Relaxed structures from a DFT study of interstitial Si in CdTe (F-43m)

They can include metastable forms and reference structures, such as a clean host or a free molecule. Learned potentials proposed many of the starting structures, and made any amorphous part.

A periodic cell (Cd27SiTe27, charge +2), relaxed in r2SCAN+rVV10:
55
Lattice="9.7754 0 -9.7754 0 9.7754 -9.7754 9.7754 9.7754 0" pbc="T T T"
Te 14.691 14.629 -17.951
Te 11.444 11.403 -17.915
Te 17.92 17.889 -17.923
Cd 9.796 6.529 -16.273
Cd 13.026 9.759 -16.263
Te 11.41 8.13 -14.656
Te 14.688 11.377 -14.684
Te 17.939 14.637 -14.689
Te 14.658 17.888 -14.675
Te 8.153 11.4 -14.623
Te 11.444 14.658 -14.625
Cd 9.793 3.284 -13.033
Cd 6.665 6.526 -13.042
Cd 9.802 9.755 -13.04
Cd 16.269 9.752 -13.025
Cd 13.041 12.871 -13.018
Si 13.038 16.336 -13.024
Te 11.408 4.883 -11.414
Te 14.652 8.129 -11.414
Te 8.162 8.167 -11.384
Te 4.912 11.41 -11.382
Te 11.38 11.372 -11.376
Te 17.911 11.402 -11.445
Te 8.129 14.635 -11.38
Te 14.633 14.669 -11.437
Te 11.4 17.898 -11.41
Cd 9.803 6.522 -9.805
Cd 16.275 6.531 -9.799
Cd 13.041 9.75 -9.796
Cd 6.535 9.797 -9.759
Cd 9.771 13.032 -9.766
Cd 9.679 0.096 -9.684
Cd 6.6 3.183 -9.692
Cd 3.258 6.531 -9.624
Te 11.386 8.157 -8.162
Te 14.623 11.399 -8.156
Te 8.148 4.938 -8.146
Te 4.913 8.173 -8.124
Te 8.15 11.408 -8.14
Te 11.381 14.64 -8.131
Cd 13.039 6.502 -6.669
Cd 6.606 0.092 -6.607
Cd 9.695 3.185 -6.594
Cd 3.26 3.284 -6.499
Cd 6.494 6.521 -6.485
Cd 9.768 9.786 -6.528
Cd 6.523 13.033 -6.521
Te 4.88 4.883 -4.882
Te 8.133 8.164 -4.905
Te 11.378 11.415 -4.915
Cd 3.264 0.145 -3.268
Cd 6.498 3.284 -3.258
Cd 3.258 6.514 -3.259
Cd 9.636 6.512 -3.257
Cd 3.255 3.28 -0.025

A periodic cell (Cd27SiTe27, charge +4), relaxed in r2SCAN+rVV10 with forces of up to 0.11 eV/Å left:
55
Lattice="9.7754 0 -9.7754 0 9.7754 -9.7754 9.7754 9.7754 0" pbc="T T T"
Te 11.268 11.388 -18.056
Te 18.066 18.142 -18.069
Te 14.656 14.714 -17.917
Cd 13.04 9.862 -16.284
Cd 16.296 13.116 -16.293
Cd 9.91 6.537 -16.119
Te 8.204 11.431 -14.652
Te 14.668 11.505 -14.661
Te 11.413 14.717 -14.67
Te 17.915 14.713 -14.656
Te 14.657 17.904 -14.661
Te 11.437 8.274 -14.633
Cd 9.865 3.38 -13.043
Cd 6.553 6.586 -13.001
Cd 13.021 6.612 -13.016
Cd 9.776 9.814 -12.965
Cd 16.297 9.861 -13.035
Cd 13.038 13.118 -13.032
Te 8.095 14.623 -11.464
Te 11.396 4.997 -11.399
Te 8.147 8.193 -11.4
Te 14.639 8.272 -11.439
Te 11.439 11.455 -11.439
Te 14.674 14.712 -11.41
Te 4.895 11.43 -11.344
Te 18.057 11.391 -11.273
Te 11.253 18.136 -11.251
Cd 13.036 3.382 -9.858
Cd 16.126 6.537 -9.906
Si 9.773 0.144 -9.774
Cd 9.77 6.613 -9.776
Cd 6.579 9.811 -9.771
Cd 12.968 9.807 -9.778
Cd 9.781 12.899 -9.775
Cd 9.762 16.146 -9.767
Cd 6.511 3.375 -9.69
Cd 3.433 6.535 -9.641
Te 8.148 4.993 -8.151
Te 11.395 8.19 -8.155
Te 14.648 11.426 -8.207
Te 4.913 8.272 -8.11
Te 8.113 11.455 -8.117
Te 11.457 14.623 -8.095
Cd 13.001 6.588 -6.556
Cd 9.764 9.804 -6.584
Cd 9.693 3.386 -6.507
Cd 6.525 6.602 -6.528
Cd 3.416 3.156 -6.358
Cd 6.35 0.22 -6.349
Te 4.88 5 -4.887
Te 8.109 8.263 -4.916
Te 11.34 11.424 -4.906
Cd 3.415 0.221 -3.417
Cd 6.36 3.164 -3.412
Cd 9.657 6.55 -3.42

A periodic cell (Cd27SiTe27, charge +3, atomic moments summing to 0.6 μB), relaxed in r2SCAN+rVV10 with forces of up to 0.18 eV/Å left:
55
Lattice="9.7754 0 -9.7754 0 9.7754 -9.7754 9.7754 9.7754 0" pbc="T T T"
Te 11.295 11.438 -18.03
Te 17.97 18.035 -17.963
Te 14.639 14.698 -17.913
Cd 13.017 9.879 -16.307
Cd 16.284 13.113 -16.284
Cd 9.83 6.562 -16.141
Te 11.428 8.258 -14.65
Te 8.197 11.436 -14.659
Te 14.663 11.481 -14.665
Te 11.416 14.699 -14.686
Te 14.658 17.903 -14.662
Te 17.908 14.701 -14.644
Cd 9.835 3.373 -13.028
Cd 6.55 6.582 -13.001
Cd 13.025 6.621 -13.019
Cd 9.782 9.816 -12.979
Cd 16.314 9.885 -13.015
Cd 13.044 13.113 -13.042
Te 8.098 14.656 -11.457
Te 11.404 4.992 -11.406
Te 8.149 8.196 -11.398
Te 14.657 8.258 -11.428
Te 4.887 11.432 -11.352
Te 11.434 11.461 -11.434
Te 14.686 14.698 -11.419
Te 18.018 11.463 -11.307
Te 11.364 18.03 -11.347
Si 9.764 0.12 -9.784
Cd 13.018 3.367 -9.834
Cd 9.771 6.598 -9.775
Cd 16.148 6.565 -9.823
Cd 6.567 9.816 -9.765
Cd 12.982 9.812 -9.783
Cd 9.78 12.941 -9.773
Cd 9.77 16.212 -9.77
Cd 6.524 3.37 -9.714
Cd 3.414 6.558 -9.721
Te 11.395 8.192 -8.155
Te 14.657 11.43 -8.198
Te 8.142 4.99 -8.144
Te 4.898 8.257 -8.119
Te 8.117 11.463 -8.12
Te 11.455 14.656 -8.097
Cd 13.002 6.582 -6.551
Cd 9.765 9.812 -6.57
Cd 9.718 3.369 -6.529
Cd 6.528 6.617 -6.523
Cd 6.379 0.184 -6.376
Cd 3.397 3.172 -6.375
Te 4.883 4.998 -4.887
Te 8.123 8.255 -4.895
Te 11.349 11.429 -4.893
Cd 3.387 0.178 -3.388
Cd 6.378 3.179 -3.392
Cd 9.733 6.57 -3.401

A periodic cell (Cd27SiTe27, charge -2), relaxed in r2SCAN+rVV10 with forces of up to 0.17 eV/Å left:
55
Lattice="9.7754 0 -9.7754 0 9.7754 -9.7754 9.7754 9.7754 0" pbc="T T T"
Te 14.893 14.776 -18.068
Te 11.505 11.424 -18.035
Te 17.395 18.079 -17.389
Cd 9.76 12.907 -16.388
Cd 13.196 16.215 -16.332
Te 11.544 14.395 -14.887
Te 18.102 14.814 -14.946
Te 11.453 8.111 -14.799
Te 14.819 11.291 -14.836
Te 8.105 11.341 -14.698
Te 14.275 17.804 -14.263
Cd 13.153 12.876 -13.165
Cd 19.533 13.189 -13.19
Cd 10.182 16.232 -13.208
Cd 16.364 16.211 -13.223
Cd 9.793 9.718 -13.128
Cd 6.57 13.026 -13.048
Si 11.842 17.496 -11.806
Te 14.918 14.378 -11.583
Te 8.302 14.576 -11.604
Te 11.459 4.91 -11.479
Te 8.148 8.088 -11.485
Te 14.79 8.096 -11.453
Te 11.486 11.286 -11.498
Te 18.002 11.426 -11.539
Te 4.928 11.443 -11.408
Cd 13.249 16.18 -10.195
Te 10.039 17.534 -9.999
Cd 9.887 13.02 -9.872
Cd 7.022 16.499 -9.919
Cd 13.161 3.401 -9.782
Cd 9.824 6.531 -9.822
Cd 13.12 9.713 -9.809
Cd 6.543 9.757 -9.807
Cd 16.383 12.901 -9.757
Cd 9.181 0.412 -9.226
Te 4.917 8.01 -8.295
Te 11.659 14.538 -8.305
Te 8.187 4.851 -8.197
Te 8.242 11.371 -8.227
Te 11.481 8.089 -8.149
Te 14.693 11.329 -8.117
Cd 10.027 16.567 -7.123
Cd 3.331 9.715 -6.673
Cd 6.559 6.545 -6.564
Cd 6.622 13.086 -6.599
Cd 9.832 9.765 -6.523
Cd 13.073 12.994 -6.534
Cd 5.971 0.013 -5.975
Te 4.953 4.853 -4.943
Te 8.285 8.017 -4.926
Te 11.423 11.429 -4.886
Cd 3.34 6.537 -3.349
Cd 6.642 9.701 -3.346
Cd 2.777 0.207 -2.728

A periodic cell (Cd27SiTe27, charge -1, atomic moments summing to 0.5 μB), relaxed in r2SCAN+rVV10 with forces of up to 0.15 eV/Å left:
55
Lattice="9.7754 0 -9.7754 0 9.7754 -9.7754 9.7754 9.7754 0" pbc="T T T"
Te 14.731 14.656 -17.965
Te 11.472 11.436 -17.925
Te 17.673 17.98 -17.671
Cd 9.815 13.01 -16.274
Cd 13.145 16.28 -16.274
Cd 6.312 9.739 -16.005
Te 14.726 11.267 -14.792
Te 17.987 14.674 -14.84
Te 11.424 8.105 -14.74
Te 8.159 11.387 -14.665
Te 11.517 14.549 -14.712
Te 14.537 17.883 -14.451
Cd 9.815 9.759 -13.078
Cd 13.148 12.914 -13.105
Cd 16.365 16.219 -13.125
Cd 9.999 16.325 -13.081
Cd 6.5 12.987 -13.038
Si 12.137 17.475 -11.966
Te 17.941 11.476 -11.571
Te 11.455 4.913 -11.451
Te 8.174 8.104 -11.465
Te 14.952 14.36 -11.525
Te 8.156 14.602 -11.537
Te 14.732 8.115 -11.43
Te 4.858 11.372 -11.442
Te 11.459 11.358 -11.443
Te 10.186 17.518 -10.356
Cd 13.318 16.174 -10.141
Cd 9.831 13.084 -9.851
Cd 9.83 6.549 -9.8
Cd 6.519 9.749 -9.84
Cd 13.101 9.769 -9.795
Cd 6.656 16.291 -9.806
Cd 6.654 3.145 -9.684
Cd 9.402 0.405 -9.497
Te 4.938 8.022 -8.259
Te 8.203 11.372 -8.259
Te 11.57 14.667 -8.302
Te 8.235 4.872 -8.151
Te 11.485 8.116 -8.146
Te 14.719 11.342 -8.113
Cd 9.865 16.31 -6.736
Cd 3.298 9.659 -6.65
Cd 9.817 9.789 -6.573
Cd 6.567 12.974 -6.593
Cd 13.083 13.086 -6.627
Cd 6.581 6.525 -6.534
Te 11.405 11.505 -5.009
Te 4.941 4.867 -4.939
Te 8.264 8.095 -4.925
Cd 0.045 3.377 -3.362
Cd 3.328 6.535 -3.331
Cd 6.592 9.707 -3.317
Cd 12.68 9.929 -3.123
Cd 3.311 3.297 -0.04

A periodic cell (Cd27SiTe27, charge +1, atomic moments summing to 0.4 μB), relaxed in r2SCAN+rVV10:
55
Lattice="9.7754 0 -9.7754 0 9.7754 -9.7754 9.7754 9.7754 0" pbc="T T T"
Cd 16.321 16.313 -19.536
Te 11.377 11.446 -17.983
Te 14.837 14.695 -17.742
Te 17.909 17.76 -17.718
Cd 6.543 9.815 -16.256
Cd 13.035 9.82 -16.324
Cd 13.032 16.308 -16.266
Cd 16.47 13.046 -16.109
Te 11.419 8.198 -14.671
Te 14.633 11.438 -14.676
Te 14.849 17.756 -14.676
Te 8.178 11.427 -14.642
Te 11.391 14.694 -14.642
Te 18.188 14.429 -14.387
Cd 13.061 6.59 -13.066
Cd 6.697 6.379 -12.979
Cd 9.803 9.804 -13.006
Cd 16.203 9.776 -13.046
Cd 13.02 13.06 -13.023
Te 4.84 11.446 -11.457
Te 11.446 4.994 -11.367
Te 14.666 8.128 -11.362
Te 8.137 8.196 -11.393
Te 11.423 11.415 -11.385
Te 8.171 14.698 -11.402
Te 14.626 14.703 -11.406
Te 11.412 18.016 -11.379
Te 17.774 11.351 -11.322
Cd 6.498 9.84 -9.784
Cd 13.04 9.792 -9.759
Cd 9.8 13.065 -9.779
Cd 6.429 3.318 -9.742
Cd 13.187 3.591 -9.69
Cd 3.293 6.579 -9.735
Cd 9.742 6.585 -9.749
Cd 19.235 9.715 -9.586
Te 8.117 4.913 -8.162
Te 8.139 11.447 -8.17
Te 11.411 14.703 -8.162
Te 11.431 8.131 -8.137
Te 4.909 8.199 -8.14
Te 14.674 11.381 -8.12
Cd 3.293 3.316 -6.57
Cd 9.757 9.781 -6.594
Cd 9.727 3.336 -6.499
Cd 6.526 6.554 -6.514
Cd 0.055 6.375 -6.322
Te 11.479 11.348 -5.011
Te 4.884 4.919 -4.905
Te 8.12 8.215 -4.908
Cd 13.2 9.694 -3.55
Cd 6.559 3.339 -3.306
Cd 9.722 6.587 -3.302
Cd 0.355 2.865 -2.888
Si 2.078 1.118 -1.151

A periodic cell (Cd27SiTe27, charge +1, atomic moments summing to 0.4 μB), relaxed in r2SCAN+rVV10 with forces of up to 0.14 eV/Å left:
55
Lattice="9.7754 0 -9.7754 0 9.7754 -9.7754 9.7754 9.7754 0" pbc="T T T"
Te 11.467 11.333 -17.964
Te 14.699 14.654 -17.954
Te 17.875 17.994 -17.965
Cd 19.488 16.384 -16.36
Cd 9.856 12.777 -16.109
Te 14.795 11.414 -14.783
Te 11.429 14.632 -14.654
Te 17.977 14.701 -14.678
Te 14.61 17.861 -14.678
Te 11.391 8.236 -14.637
Te 7.856 11.38 -14.644
Si 11.545 10.942 -14.333
Cd 13.205 13.1 -13.071
Cd 16.258 16.26 -13.082
Cd 13.063 6.578 -12.995
Cd 9.344 9.751 -12.909
Te 11.333 11.375 -11.505
Te 8.06 14.66 -11.477
Te 11.427 4.897 -11.432
Te 14.709 8.205 -11.45
Te 4.821 11.348 -11.401
Te 17.956 11.424 -11.435
Te 14.726 14.626 -11.351
Te 11.386 17.875 -11.436
Te 8.057 7.976 -11.281
Cd 16.288 6.551 -9.802
Cd 6.479 9.791 -9.768
Cd 13.007 9.754 -9.841
Cd 9.685 13.088 -9.837
Cd 12.99 16.255 -9.82
Cd 6.598 3.237 -9.719
Cd 9.798 6.4 -9.689
Te 4.977 7.976 -8.206
Te 11.413 8.12 -8.182
Te 8.192 11.362 -8.202
Te 14.573 11.43 -8.219
Te 11.329 14.678 -8.181
Te 8.27 4.714 -8.021
Cd 3.465 9.707 -6.696
Cd 13.027 6.475 -6.569
Cd 16.123 9.751 -6.588
Cd 12.957 13.048 -6.561
Cd 6.657 13.088 -6.603
Cd 6.602 6.405 -6.504
Cd 9.797 9.75 -6.542
Te 4.778 4.924 -4.94
Te 8.17 8.108 -4.929
Te 11.396 11.381 -4.915
Cd 0.04 3.275 -3.287
Cd 9.76 6.487 -3.278
Cd 12.999 9.744 -3.289
Cd 6.603 9.802 -3.314
Cd 6.31 3.313 -3.243
Cd 9.793 9.779 -0.054
Cd 3.272 3.286 -0.015

A periodic cell (Cd27SiTe27), relaxed in r2SCAN+rVV10 with forces of up to 0.10 eV/Å left:
55
Lattice="9.7754 0 -9.7754 0 9.7754 -9.7754 9.7754 9.7754 0" pbc="T T T"
Cd 9.831 9.86 -19.517
Te 14.675 14.726 -18.021
Te 17.886 18.013 -17.961
Te 11.467 11.465 -17.907
Cd 9.82 6.704 -16.32
Cd 13.128 9.899 -16.258
Cd 9.996 12.835 -15.863
Te 15.282 11.277 -15.067
Te 7.86 11.37 -14.655
Te 18.008 14.774 -14.711
Te 14.611 17.916 -14.702
Te 11.375 8.321 -14.63
Te 11.641 14.732 -14.411
Si 11.707 11.9 -13.862
Cd 12.99 6.621 -13.075
Cd 13.92 12.784 -13.103
Cd 16.253 16.294 -13.107
Cd 9.393 9.663 -13.03
Cd 9.794 16.301 -13.004
Te 14.595 8.343 -11.518
Te 7.96 14.801 -11.489
Te 11.404 4.954 -11.438
Te 4.842 11.378 -11.396
Te 10.917 11.414 -11.391
Te 17.989 11.457 -11.404
Te 11.397 17.955 -11.391
Te 8.033 7.976 -11.293
Te 14.798 14.662 -11.321
Cd 12.89 9.959 -9.932
Cd 13.017 3.306 -9.832
Cd 3.267 6.547 -9.815
Cd 16.184 6.733 -9.844
Cd 9.596 13.332 -9.794
Cd 6.697 3.331 -9.655
Cd 9.764 6.442 -9.664
Cd 6.474 9.772 -9.749
Te 8.253 11.4 -8.29
Te 14.581 11.487 -8.271
Te 11.438 8.183 -8.214
Te 11.369 14.752 -8.173
Te 4.886 8.098 -8.123
Te 8.361 4.739 -7.904
Cd 6.79 13.254 -6.784
Cd 6.595 6.484 -6.565
Cd 13.03 6.518 -6.588
Cd 9.813 9.809 -6.56
Cd 16.124 9.807 -6.628
Cd 13.007 13.102 -6.569
Te 4.817 4.975 -4.936
Te 8.262 8.087 -4.949
Te 11.413 11.442 -4.929
Cd 0.027 3.317 -3.296
Cd 6.341 3.311 -3.267
Cd 6.729 9.749 -3.285
Cd 13 9.793 -3.288

A periodic cell (Cd27SiTe27), relaxed in r2SCAN+rVV10:
55
Lattice="9.7754 0 -9.7754 0 9.7754 -9.7754 9.7754 9.7754 0" pbc="T T T"
Te 17.85 18.055 -17.996
Te 11.462 11.414 -17.916
Te 14.65 14.691 -17.932
Cd 9.651 6.677 -16.299
Cd 9.858 13.069 -16.263
Cd 16.249 13.059 -16.298
Cd 13.065 9.812 -16.242
Cd 13.006 16.238 -16.217
Te 8.059 11.455 -14.766
Te 11.359 8.197 -14.665
Te 17.904 14.685 -14.693
Te 14.694 17.905 -14.699
Te 14.677 11.435 -14.624
Te 11.482 14.551 -14.542
Cd 9.601 9.782 -13.112
Cd 13.076 6.647 -13.047
Cd 16.344 9.872 -12.978
Cd 16.265 16.252 -13.02
Cd 13.056 12.9 -12.778
Te 18.588 11.13 -11.837
Te 8.05 14.712 -11.451
Te 11.499 17.794 -11.47
Te 11.478 4.953 -11.438
Te 8.084 8.118 -11.408
Te 14.632 8.261 -11.364
Te 4.87 11.397 -11.445
Te 11.118 11.36 -11.379
Te 14.707 14.656 -11.231
Si 14.923 11.935 -10.675
Cd 7.42 2.889 -9.941
Cd 9.746 6.495 -9.826
Cd 16.243 6.577 -9.793
Cd 0.22 9.662 -9.761
Cd 12.729 9.698 -9.776
Cd 6.46 9.771 -9.785
Cd 9.571 13.058 -9.771
Cd 3.218 6.483 -9.699
Te 8.199 4.838 -8.158
Te 11.186 14.744 -8.182
Te 11.298 8.009 -8.069
Te 4.849 8.141 -8.133
Te 8.063 11.364 -8.114
Te 14.278 11.422 -8.143
Cd 6.496 6.485 -6.581
Cd 16.156 9.903 -6.629
Cd 3.088 3.474 -6.549
Cd 9.711 9.747 -6.494
Te 11.498 11.359 -5.028
Te 4.83 4.931 -4.922
Te 8.079 8.079 -4.906
Cd 0.26 3.425 -3.497
Cd 6.459 3.29 -3.306
Cd 9.769 6.492 -3.318
Cd 13.043 9.757 -3.296
Cd 3.283 3.28 -0.028

A periodic cell (Cd27SiTe27, charge -1, atomic moments summing to 0.5 μB), relaxed in r2SCAN+rVV10:
55
Lattice="9.7754 0 -9.7754 0 9.7754 -9.7754 9.7754 9.7754 0" pbc="T T T"
Te 11.395 11.312 -17.905
Te 17.939 17.79 -17.941
Te 14.545 14.668 -17.773
Cd 9.772 12.982 -16.296
Cd 16.332 19.444 -16.291
Cd 12.924 9.622 -16.242
Cd 16.196 12.833 -16.176
Te 8.149 11.328 -14.66
Te 11.421 14.619 -14.705
Te 11.309 7.974 -14.607
Te 14.546 11.216 -14.575
Te 17.882 14.528 -14.642
Te 14.677 17.867 -14.637
Cd 13.027 13.004 -13.058
Cd 6.572 6.477 -13.029
Cd 13.033 6.455 -12.97
Cd 9.711 9.679 -13
Cd 3.381 9.786 -12.962
Cd 6.583 12.944 -12.917
Te 8.287 14.892 -11.792
Te 11.479 11.263 -11.464
Te 17.929 11.323 -11.407
Te 14.693 14.577 -11.436
Te 11.446 17.902 -11.439
Te 11.411 4.825 -11.312
Te 14.723 7.991 -11.321
Te 8.084 8.105 -11.324
Te 4.971 11.303 -11.277
Cd 10.221 13.376 -10.209
Cd 13.031 16.207 -9.858
Cd 6.566 3.225 -9.77
Cd 13.115 9.7 -9.753
Cd 9.782 19.472 -9.777
Cd 9.795 6.536 -9.728
Cd 3.316 12.981 -9.705
Cd 6.606 16.025 -9.744
Cd 6.462 9.609 -9.492
Te 7.787 13.03 -9.014
Te 8.147 4.864 -8.118
Te 4.718 7.918 -8.058
Te 11.347 8.245 -8.117
Te 14.73 11.339 -8.135
Te 11.557 14.6 -8.098
Si 7.724 10.882 -7.741
Cd 9.818 10.153 -6.622
Cd 3.386 3.208 -6.454
Cd 12.942 6.602 -6.526
Cd 9.739 16.11 -6.548
Cd 6.511 6.476 -6.436
Te 8.147 8.274 -5.048
Te 4.944 4.814 -4.777
Te 11.517 11.404 -4.798
Cd 9.893 6.765 -3.568
Cd 0.033 3.236 -3.217
Cd 6.518 9.645 -3.216

A periodic cell (Cd27SiTe27, charge -2), relaxed in r2SCAN+rVV10 with forces of up to 0.14 eV/Å left:
55
Lattice="9.7754 0 -9.7754 0 9.7754 -9.7754 9.7754 9.7754 0" pbc="T T T"
Cd 13.183 13.278 -19.395
Cd 9.542 10.014 -19.048
Si 18.525 17.614 -18.191
Te 14.841 14.904 -17.866
Te 11.525 11.598 -17.841
Cd 16.377 13.126 -16.293
Cd 13.183 16.504 -16.195
Te 17.026 17.698 -16.148
Te 11.525 7.92 -14.928
Te 14.738 11.415 -14.695
Te 18.153 14.615 -14.717
Te 8.181 11.652 -14.636
Te 11.52 14.751 -14.633
Te 14.31 18.106 -14.185
Cd 9.045 8.987 -14.144
Cd 16.298 16.249 -13.22
Cd 13.045 6.577 -12.999
Cd 16.302 9.791 -12.99
Cd 12.917 12.863 -13.003
Cd 9.822 16.271 -12.978
Te 11.182 11.006 -11.855
Te 14.643 14.604 -11.573
Te 8.111 8.145 -11.546
Te 11.445 4.902 -11.375
Te 14.735 8.095 -11.373
Te 17.971 11.401 -11.355
Te 8.191 14.566 -11.43
Te 4.795 11.474 -11.325
Te 11.116 17.89 -11.064
Cd 9.874 12.748 -10.099
Cd 12.901 9.822 -10
Cd 6.531 3.357 -9.861
Cd 9.793 6.643 -9.866
Cd 6.539 9.797 -9.86
Cd 13.057 16.235 -9.883
Cd 6.912 16.522 -9.75
Te 11.677 14.194 -8.466
Te 14.647 11.369 -8.367
Te 8.151 4.979 -8.217
Te 4.896 8.127 -8.243
Te 11.44 8.182 -8.162
Te 8.164 11.403 -8.216
Cd 10.153 16.021 -7.058
Cd 3.393 3.122 -6.499
Cd 9.832 3.482 -6.514
Cd 6.527 6.586 -6.529
Cd 3.323 9.801 -6.546
Cd 9.765 9.797 -6.542
Cd 6.04 0.554 -6.112
Te 4.882 4.901 -4.925
Te 8.181 8.139 -4.859
Te 11.424 11.371 -4.871
Cd 0.043 3.233 -3.218
Cd 6.424 3.322 -3.185
Cd 2.84 0.06 -2.814

A periodic cell (Cd27SiTe27, charge -2), relaxed in r2SCAN+rVV10 with forces of up to 0.14 eV/Å left:
55
Lattice="9.7754 0 -9.7754 0 9.7754 -9.7754 9.7754 9.7754 0" pbc="T T T"
Cd 16.286 16.304 -19.52
Te 11.448 11.266 -17.934
Te 14.642 14.631 -17.9
Te 17.835 17.967 -17.853
Cd 9.876 13.016 -16.342
Cd 19.465 16.332 -16.277
Te 14.639 18.111 -14.788
Te 14.672 11.273 -14.707
Te 8.18 11.477 -14.678
Te 11.429 14.646 -14.661
Te 17.914 14.601 -14.673
Te 11.377 8.117 -14.623
Cd 6.653 6.827 -13.354
Cd 13.117 13.019 -13.086
Cd 13.037 6.53 -12.965
Cd 9.858 9.932 -13.048
Cd 6.449 12.982 -12.99
Cd 19.375 13.02 -12.855
Cd 12.934 19.324 -12.895
Te 14.826 14.884 -11.887
Te 8.249 8.205 -11.474
Te 11.42 4.817 -11.399
Te 17.86 11.132 -11.384
Te 4.853 11.25 -11.375
Te 11.489 11.466 -11.372
Te 14.617 8.159 -11.337
Te 8.093 14.581 -11.348
Te 11.456 17.56 -11.239
Cd 7.053 3.704 -10.36
Cd 10.076 6.76 -9.856
Cd 3.28 12.964 -9.764
Cd 9.848 19.356 -9.766
Cd 6.492 9.622 -9.749
Cd 13.287 10.066 -9.651
Cd 9.762 12.996 -9.701
Cd 13.183 15.723 -9.654
Te 5.074 3.686 -8.505
Te 8.583 5.011 -8.306
Te 4.887 7.91 -8.165
Te 11.517 8.293 -8.103
Te 8.118 11.262 -8.126
Te 11.243 14.523 -7.898
Si 14.175 11.22 -7.631
Cd 6.276 5.808 -6.77
Cd 6.445 0.377 -6.71
Cd 3.301 9.598 -6.556
Cd 13.033 6.559 -6.486
Cd 6.512 12.968 -6.535
Cd 9.599 9.517 -6.433
Cd 12.645 12.575 -6.165
Te 7.902 7.724 -5.034
Te 4.623 4.675 -4.73
Te 10.994 11.062 -4.516
Cd 6.515 9.54 -3.383
Cd 9.702 6.484 -3.254

A periodic cell (Cd27SiTe27, charge +1, atomic moments summing to 0.4 μB), relaxed in r2SCAN+rVV10:
55
Lattice="9.7754 0 -9.7754 0 9.7754 -9.7754 9.7754 9.7754 0" pbc="T T T"
Cd 9.82 9.809 -19.52
Te 14.634 14.774 -17.943
Te 17.946 17.961 -17.897
Te 11.462 11.42 -17.832
Cd 12.923 9.651 -15.976
Te 17.7 14.437 -14.886
Te 8.138 11.422 -14.652
Te 11.251 7.97 -14.612
Te 11.437 14.687 -14.621
Te 14.675 17.965 -14.625
Te 14.615 11.348 -14.533
Cd 19.409 13.027 -13.167
Cd 16.267 16.157 -13.178
Cd 3.277 9.807 -12.973
Cd 9.786 9.814 -13.04
Cd 13.034 13.085 -12.95
Cd 9.792 16.314 -13.009
Cd 16.333 9.778 -12.948
Te 8.186 7.993 -11.571
Te 11.262 4.901 -11.539
Te 14.651 8.138 -11.395
Te 11.416 11.384 -11.4
Te 17.951 11.423 -11.354
Te 8.186 14.689 -11.358
Te 14.686 14.692 -11.355
Te 11.415 17.947 -11.381
Te 4.928 11.445 -11.323
Cd 6.84 9.711 -9.925
Cd 12.883 3.552 -9.796
Cd 9.778 6.532 -9.763
Cd 3.271 6.575 -9.766
Cd 16.338 6.595 -9.778
Cd 13.047 9.787 -9.756
Cd 9.879 13.09 -9.778
Cd 6.526 3.273 -9.741
Si 4.451 10.924 -8.611
Te 11.413 8.133 -8.157
Te 8.297 11.357 -8.196
Te 8.152 4.905 -8.127
Te 4.923 8.232 -8.132
Te 14.664 11.409 -8.139
Te 11.463 14.697 -8.117
Cd 6.223 12.703 -6.821
Cd 6.513 0.029 -6.51
Cd 3.289 3.274 -6.496
Cd 6.598 6.561 -6.456
Cd 13.028 6.592 -6.459
Cd 9.867 9.774 -6.476
Cd 9.632 16.157 -6.54
Cd 9.759 3.333 -6.437
Te 4.919 4.91 -4.888
Te 11.449 11.427 -4.851
Te 8.189 8.193 -4.845
Cd 6.588 3.342 -3.253
Cd 3.288 6.508 -3.239

A periodic cell (Cd27SiTe27, charge +1, atomic moments summing to 0.4 μB), relaxed in r2SCAN+rVV10:
55
Lattice="9.7754 0 -9.7754 0 9.7754 -9.7754 9.7754 9.7754 0" pbc="T T T"
Te 11.403 11.41 -17.964
Te 14.629 14.67 -17.955
Te 17.968 17.946 -17.915
Cd 9.835 6.572 -16.265
Te 14.746 11.416 -14.809
Te 8.141 11.416 -14.69
Te 11.4 14.635 -14.703
Te 17.958 14.69 -14.679
Te 14.664 17.92 -14.696
Te 11.439 8.189 -14.648
Cd 16.306 16.321 -13.08
Cd 9.727 9.794 -13.049
Cd 13.084 13.17 -13.035
Si 13.483 10.296 -12.613
Te 8.122 14.678 -11.464
Te 11.411 17.915 -11.451
Te 11.392 4.88 -11.421
Te 8.138 8.139 -11.425
Te 14.692 8.072 -11.378
Te 4.872 11.397 -11.45
Te 17.948 11.401 -11.436
Te 14.712 14.692 -11.405
Te 11.292 11.463 -11.342
Cd 9.751 6.511 -9.807
Cd 6.494 9.783 -9.835
Cd 16.305 13.013 -9.817
Cd 13.023 16.311 -9.815
Cd 9.654 13.173 -9.679
Cd 6.62 16.245 -9.688
Cd 13.009 9.802 -9.649
Te 8.142 4.863 -8.184
Te 4.899 8.126 -8.2
Te 11.362 8.118 -8.153
Te 8.125 11.382 -8.183
Te 14.686 11.424 -8.146
Te 11.418 14.697 -8.149
Cd 9.766 3.25 -6.56
Cd 6.505 6.499 -6.574
Cd 3.252 9.76 -6.619
Cd 6.63 13.163 -6.638
Cd 6.528 0.004 -6.53
Cd 3.255 3.279 -6.536
Cd 13.025 6.538 -6.523
Cd 9.777 9.806 -6.527
Te 8.164 8.095 -4.958
Te 4.89 4.888 -4.92
Te 11.409 11.408 -4.921
Cd 6.495 3.256 -3.291
Cd 3.249 6.476 -3.285
Cd 9.801 6.521 -3.292
Cd 6.654 9.747 -3.297
Cd 13.032 9.78 -3.304
Cd 9.792 13.044 -3.292
Cd 3.261 3.256 -0.048
Cd 9.8 9.775 -0.039
